Computed values

At the OFR2 level, Heusler SnMnRh2 in Fm-3m, cubic shows a local spin moment on Rh of 0.00 μB and a local spin moment on Mn of 3.79 μB.
At the DFT (r2SCAN) level, MoNa3O4Cl in P4/nmm, tetragonal shows a mean atomic volume of 16.5 A^3/atom. When MoNa3O4Cl (P4/nmm) is measured, the volume is 16.66 Å³/atom (296 K, diffraction).